{"compound": "Pb2Ga2S5", "space_group": "P-3m1", "lab value": "Pb2Ga2S5 (orthorhombic, Pbca): density 5.85 g/cm³ (calculated from lattice parameters, X-ray diffraction)", "method": "rev-vdW-DF2", "crystal density [g/cm^3]": 6.029, "mean nearest-neighbour (NN) spacing [Å]": 2.648, "unit-cell parameter a [Å]": 3.768, "cell length c [Å]": 15.99, "average nearest-neighbor distance at the 6-coordinate Pb site [Å]": 2.908}
{"compound": "HfSn3Te8", "space_group": "P-3m1", "method": "PBE+D3(BJ)", "crystal density [g/cm^3]": 7.145, "mean nearest-neighbour (NN) spacing [Å]": 2.918, "unit-cell parameter a [Å]": 8.374, "cell length c [Å]": 5.953, "average nearest-neighbor distance at the 3-coordinate Te site [Å]": 2.974}
{"compound": "LaCu2", "space_group": "P6/mmm", "lab value": "a = 4.345, c = 3.819 Å (diffraction)", "method": "PBEsol", "crystal density [g/cm^3]": 7.437, "mean nearest-neighbour (NN) spacing [Å]": 2.681, "unit-cell parameter a [Å]": 4.282, "cell length c [Å]": 3.740, "average nearest-neighbor distance at the 3-coordinate Cu site [Å]": 2.472}
{"compound": "CaSrNF", "space_group": "R3m", "system": "+1% biaxial strain in the (0001) plane", "method": "r2SCAN", "volume [Å^3/atom]": 17.4}
{"compound": "VNb2TaO8", "space_group": "P2/m", "system": "+2% uniaxial strain along [100]", "method": "PBE", "remark": "doubtful", "lattice parameter b [Å]": 2.948, "minimum first-shell coordination distance d_min of V [Å]": 1.983, "maximum first-shell V–neighbour separation r_max [Å]": 2.011}
{"compound": "W2MoO9", "space_group": "Cmmm", "method": "PBEsol", "volume [Å^3/atom]": 15.0}
{"compound": "W2MoN3", "space_group": "P3m1", "system": "+1% biaxial strain in the (0001) plane", "method": "r²SCAN+rVV10", "average DOS within approximately ±0.4 eV of the Fermi level [states/eV per atom]": 0.680}
{"compound": "TiSiO4", "space_group": "Cmmm", "method": "MS2", "remark": "doubtful: it includes the strain energy of another functional's geometry", "formation energy from the elements [eV per atom]": -2.81}
{"compound": "Pt2NiAg2Cu7", "space_group": "Pmm2", "system": "-1% biaxial strain in the (001) plane", "method": "SevenNet-l3i5 (machine-learned potential)", "volume [Å^3/atom]": 13.4}
{"compound": "ZnTiIr2", "space_group": "Fm-3m", "method": "PBE", "remark": "without LO-TO splitting", "maximum zone-center phonon frequency (no LO-TO splitting) [cm⁻¹]": 237}
{"compound": "RhCoAl2", "space_group": "P4/mmm", "method": "MACE-MPA-0 (machine-learned potential)", "minimum optical phonon frequency ω_min at the Γ point (imaginary modes negative) [cm⁻¹]": 165.8}
{"compound": "Li2CdGeSe4", "space_group": "I-42m", "method": "SevenNet-l3i5+D3(BJ) (machine-learned potential)", "minimum optical phonon frequency ω_min at the Γ point (imaginary modes negative) [cm⁻¹]": 43.01}